First-principles data

Compound & Space group & experiment & Method & Remark & Result \\
\hline
D022 Pt$_3$V & I4/mmm, tetragonal & saturation moment per atom = 0.025 μB (4.2 K, high-field magnetization to 150 kOe) & PBEsol & - & magnetic moment 0.12 μB/atom \\
Au$_7$Nb & Fm-3m, cubic & - & HISS & doubtful: the cells may be in different spin or electronic states, so their differences needn't come from the stated change & elastic constant C11 166.1 GPa; elastic constant C12 166.8 GPa; elastic constant C44 -56.50 GPa \\